Crystal; Symmetry; Case; experimental value; Functional; Result
CuAl3; P-3m1; -; -; r2SCAN; "lattice constant a 2.799 Å; lattice constant c 34.58 Å"
In4As3Sb; P-4m2; -; -; r2SCAN; "lattice constant a 4.405 Å; lattice constant c 12.43 Å"
V2W; Fd-3m; Fe_W defect, dopant: Fe, 25%; -; PBEsol; "lattice constant a 6.876 Å; mean distance from the doped site to its 16 nearest neighbours 2.873 Å; change in volume per atom -1.941 %"
Bi4O7; P-1; -; a = 6.725, b = 6.995, c = 7.796 Å (295 K, synchrotron and neutron powder diffraction, on the paper's own axes); r2SCAN; "lattice constant a 6.765 Å; lattice constant b 6.991 Å; lattice constant c 7.826 Å; density 9.154 g/cm³; mean distance to the nearest neighbour 2.139 Å; mean distance from Bi to its 3 nearest neighbours 2.189 Å"
Sc3ZnGa2; P4/mmm; Si_Ga defect, 1 in every 8 substituted; -; r2SCAN; "lattice constant a 3.314 Å; lattice constant c 10.08 Å; mean distance from the doped site to its 8 nearest neighbours 2.870 Å; change in volume per atom -0.542 %"
Pt3B; P6322; S_B defect, 1 in every 6 substituted; -; r2SCAN; "lattice constant a 5.269 Å; lattice constant c 4.703 Å; mean distance from the doped site to its 6 nearest neighbours 2.275 Å; change in volume per atom 3.212 %"
VGe2; I4/mmm; -; -; PBEsol; "lattice constant a 3.238 Å; lattice constant c 8.167 Å; density 7.610 g/cm³; mean distance to the nearest neighbour 2.631 Å; shortest distance between two atoms 2.627 Å"
W2NCl8; P-1; Br_Cl defect (site 4 of 4), 1 in every 24 substituted; -; r2SCAN+rVV10; "lattice constant a 6.273 Å; lattice constant b 6.306 Å; lattice constant c 6.943 Å; mean distance from the doped site to its nearest neighbour 2.427 Å; change in volume per atom 0.915 %"
HfTa5C5; C2/m; -; -; r2SCAN; "lattice constant a 9.957 Å; lattice constant b 4.503 Å; lattice constant c 6.283 Å"
V12Al3Ge; Pmmm; Ga substituting for Al (site 2 of 2), 1 in 6; -; r2SCAN; "lattice constant a 4.696 Å; lattice constant b 4.743 Å; lattice constant c 9.727 Å; mean distance from the doped site to its 12 nearest neighbours 2.671 Å; change in volume per atom -0.206 %"
Ge2SSe; Cm; -; -; PBEsol; "lattice constant a 6.650 Å; lattice constant b 3.841 Å; lattice constant c 25.93 Å"
Cd4Zn4Se7Te; Pmm2; -; -; r2SCAN; "lattice constant a 4.199 Å; lattice constant b 8.367 Å; lattice constant c 12.02 Å"
TaNbCo3Cu; R3m; -; -; r2SCAN; "lattice constant a 4.791 Å; lattice constant c 11.44 Å"
Pb3O4; Pbam; Fe_Pb defect (site 2 of 2), 1 in every 12 substituted; -; HSE06; "lattice constant a 7.492 Å; lattice constant b 9.844 Å; lattice constant c 3.422 Å; mean distance from the doped site to its 6 nearest neighbours 2.511 Å; change in volume per atom 3.227 %"
ScPt3Ga3; R-3; -; -; r2SCAN; "lattice constant a 6.753 Å; lattice constant c 17.60 Å"
Sc2HfIr9; P4/mmm; -; -; r2SCAN; "lattice constant a 3.925 Å; lattice constant c 11.79 Å"
Pt3Pd3S11Cl; Cm; close pair; -; r2SCAN+D3(BJ); "lattice constant a 14.96 Å; lattice constant b 10.54 Å; lattice constant c 11.20 Å; shortest distance between the two Cl atoms 3.314 Å"
CaCu3O4; Cmmm; S_O defect, dopant: S, 25%; -; r2SCAN; "lattice constant a 5.615 Å; lattice constant b 11.58 Å; lattice constant c 3.614 Å; mean distance from the doped site to its 3 nearest neighbours 2.203 Å; change in volume per atom 21.82 %"
SnTiO3; P21/m; -; -; HSE06; "lattice constant a 6.440 Å; lattice constant b 3.663 Å; lattice constant c 6.830 Å; density 4.754 g/cm³; mean distance to the nearest neighbour 1.876 Å; β of the conventional cell 111.5 °"
MgZn6Se5Te2; R3m; -; -; r2SCAN; "lattice constant a 4.120 Å; lattice constant c 71.14 Å"
Ba2Sr2Ca3; R-3m; Hf substituting for Ca (next to 3 Ba, 1 Ca and 4 Sr), 1 in 12; -; r2SCAN; "lattice constant a 6.597 Å; lattice constant c 28.18 Å; mean distance from the doped site to its 8 nearest neighbours 3.749 Å; change in volume per atom -3.429 %"
Ti3AgAl4; P2/m; -; -; r2SCAN; "lattice constant a 4.928 Å; lattice constant b 2.832 Å; lattice constant c 9.439 Å; β of the conventional cell 100.7 °"
Sc4SnBiN2; P-6m2; O_N defect, 1 in every 8 substituted; -; r2SCAN; "lattice constant a 3.342 Å; lattice constant c 14.31 Å; mean distance from the doped site to its 6 nearest neighbours 2.278 Å; change in volume per atom -0.166 %"
MgSc2GeO6; R3; -; -; r2SCAN; "lattice constant a 5.170 Å; lattice constant c 13.73 Å"
ZrNi2Ge3; I4/mmm; As substituting for Ge (5-fold site), 1 in 12; -; r2SCAN; "lattice constant a 3.922 Å; lattice constant c 23.83 Å; mean distance from the doped site to its 5 nearest neighbours 2.315 Å; change in volume per atom -0.122 %"
Cs3PoSe; P-6; -; -; r2SCAN; "lattice constant a 9.813 Å; lattice constant c 6.092 Å"
Ca3Cu8Ga3; P-1; Y_Ca defect (15-fold site), 1 in every 6 substituted; -; r2SCAN; "lattice constant a 4.188 Å; lattice constant b 7.818 Å; lattice constant c 7.996 Å; mean distance from the doped site to its 15 nearest neighbours 3.043 Å; change in volume per atom -0.324 %"
CaAuAl2; Cmcm; -; -; r2SCAN; "lattice constant a 4.340 Å; lattice constant b 10.45 Å; lattice constant c 7.089 Å"
AlB2-type NbB2; -; Ru_Nb defect, dopant: Ru, 25%; -; r2SCAN; "lattice constant a 3.065 Å; lattice constant c 3.386 Å; mean distance from the doped site to its 12 nearest neighbours 2.471 Å; change in volume per atom -0.261 %"
L12 TaCo3; Pm-3m; Re_Ta defect, 1 in every 8 substituted; -; r2SCAN; "lattice constant a 3.594 Å; mean distance from the doped site to its 12 nearest neighbours 2.496 Å; change in volume per atom -0.720 %"
CoPt2Al; I4/mmm; Sn substituting for Al, 1 in 8; -; PBEsol; "lattice constant a 3.883 Å; lattice constant c 7.273 Å; mean distance from the doped site to its 12 nearest neighbours 2.739 Å; change in volume per atom 1.555 %"
beta-SnB4O7; -; -; -; r2SCAN; "lattice constant a 10.89 Å; lattice constant b 4.455 Å; lattice constant c 4.240 Å"